First-principles data

We ran optB86b-vdW on monoclinic B2S3 (P21/c) and found that its ΔEf is -0.43 eV per atom. In experiments on B2S3 (P21/c), the formation enthalpy is -60.3 kcal/mol (298.15 K, crystalline). We ran r2SCAN on L12 ZrRh3 and found that its ΔEf is -0.74 eV per atom. When monoclinic NiWO4 (nickel(II) tungstate) (P2/c) is calculated with optB86b-vdW, the a-axis lattice constant is 4.551 angstrom, the b is 5.660 angstrom, the unit-cell parameter c is 4.920 angstrom and the angle β between lattice vectors a and c is 89.85 degrees. Experimentally, it has a = 4.599, b = 5.661, c = 4.907 Å (powder, on the paper's own axes). When β-ferrous selenide (P4/nmm) is calculated with MS2, the longitudinal sound speed cl is 2.57 km s⁻¹, the shear sound velocity is 1.61 km s⁻¹ and the θD is 159 K. Experimentally, FeSe (P4/nmm) has a Debye temperature of 210 K (calorimetric, specific heat). When tetragonal HgIn2Se4 (mercury indium selenide) (I-4) is calculated with HSE06, the computed Eg is 1.49 eV. When it is measured, the band gap is 1.58 eV (experimental column of Table 2). When C (Fd-3m) (on the r2SCAN structure) is calculated with DD-RSH-CAM, the computed Eg is 5.57 eV. In experiments on C (Fd-3m), the band gap is 5.5 eV (diamond, 298 K). We ran PBE0 on orthorhombic potassium palladium selenide (K2PdSe10) (Pbam) (cell and ions relaxed in r2SCAN+rVV10) and found that its computed Eg is 2.30 eV. We ran vdW-DF2 on DyNiSb (F-43m) and found that its volume is 23.2 A^3/atom. Experimentally, it has a volume of 20.92 Å³/atom (diffraction). We ran HSE06 on 2-manganese tetraphosphide (P-1) and found that its spin magnetic moment μS on the manganese atom is 0.00 μ_B. When full-Heusler Pd2HfIn is calculated with r2SCAN, the volume is 17.5 A^3/atom. When alpha-calcium tetraborate is calculated with r²SCAN+D4, the ΔEf is -2.83 eV per atom. Experiment gives it a formation enthalpy of -798.8 kcal/mol (single crystal, 298 K). We ran LC-ωPBE on monoclinic Ti3O5(OH)2 (trititanic acid) (C2/m) (cell and ions relaxed in r2SCAN+rVV10) and found that its computed Eg is 10.34 eV. Experimentally, Ti3O5(OH)2 (layered trititanate, C2/m) has a band gap of 3.65 eV (nanostructure, UV-vis diffuse reflectance). We ran r²SCAN+U on orthorhombic NaMnF3 (sodium manganese trifluoride) (Pnma) and found that its bulk modulus B0 is 67 GPa. When tetragonal thallium silver telluride (TlAgTe2) (I-4m2) is calculated with r2SCAN, the a-axis lattice constant is 3.566 angstrom and the unit-cell parameter c is 18.831 angstrom. Measurements on it find a = 3.92, c = 15.22 Å (298 K). We ran vdW-DF2 on anti-La2O3-type Mg3Sb2 and found that its a-axis lattice constant is 4.678 angstrom and its unit-cell parameter c is 7.505 angstrom. Experimentally, it has a = 4.582, c = 7.243 Å (α, La2O3 type). We ran revPBE on orthorhombic LiInS2 (lithium indium sulfide) (Pna21) and found that its a-axis lattice constant is 7.063 angstrom, its b is 8.266 angstrom and its unit-cell parameter c is 6.655 angstrom. Experimentally, it has a = 6.874, b = 8.033, c = 6.462 Å (orthorhombic wurtzite-type (beta-NaFeO2 type), Pna21 setting, X-ray diffraction, on the paper's own axes). When bismoclite (bismuthyl chloride) is calculated with HSEsol, the computed Eg is 3.47 eV. Measurements on BiOCl (P4/nmm) find a band gap of 3.4 eV (matlockite (PbFCl type), approximate). We ran HSE06 on beta-K2SO4-type barium orthosilicate and found that its b is 5.807 angstrom and its unit-cell parameter c is 10.290 angstrom. Measurements on it find a = 7.507, b = 5.811, c = 10.22 Å (powder XRD, on the paper's own axes). We ran BEEF-vdW on orthorhombic barium lanthanum indium selenide (BaLa2In2Se7) (Pbam) and found that its volume is 28.9 A^3/atom. When hexagonal IrSi3 (iridium trisilicide) (P63mc) is calculated with BEEF-vdW, the ΔEf is 0.13 eV per atom. When half-Heusler GdPdBi is calculated with r²SCAN, corrected for spin-orbit coupling, the ΔEf is -0.98 eV per atom. When DyFeO3 orthoferrite is calculated with HSEsol, the static relative permittivity is 24.1. As measured, it has a static permittivity of 24.2 (along b, 2 K, LCR meter at 27 kHz). We ran PBE on chalcopyrite CdGeAs2 (I-42d) and found that its volume is 26.3 A^3/atom. We ran r²SCAN+D3 on Ba6BiB3S12 (P21/c) and found that its computed minimum direct band gap is 2.90 eV. When cubic cesium osmium oxide (CsOs2O6) (Fd-3m) is calculated with rev-vdW-DF2, the total magnetic moment per atom is 0.00 Bohr magnetons per atom. When VCo3 (P63/mmc) is calculated with vdW-DF3-opt2, the total magnetic moment per atom is 0.00 Bohr magnetons per atom. When orthorhombic CoNb2O6 (cobalt niobate) (Pbcn) is calculated with r²SCAN+U, the computed minimum direct band gap is 2.91 eV. We ran CAM-B3LYP on double perovskite cesium sodium iron chloride (at the r2SCAN+U+rVV10 geometry) and found that its computed minimum direct band gap is 6.10 eV. In the lab, it shows an optical gap of 2.1 eV (roughly, at room temperature, by optical absorption and photoluminescence, on a single crystal). When C15 LuRh2 (Fd-3m) is calculated with HSE06, the volume is 17.0 A^3/atom. Experiment gives it a volume of 16.58 Å³/atom (diffraction). When beta-manganese monoboride is calculated with BEEF-vdW, the spin magnetic moment μS on the manganese atom is 1.94 μ_B. When tetragonal TmPO4 (thulium orthophosphate) (I41/amd) is calculated with r²SCAN+D3 (remark: the highest of several in any direction), the longitudinal-optical (LO) phonon frequency at the Brillouin zone center is 1201 cm⁻¹. When MoF5 (C2/m) is calculated with r²SCAN0, the ΔEf is -2.74 eV per atom. Measurements on it find a formation enthalpy of -1387 kJ/mol (alkaline hydrolysis calorimetry).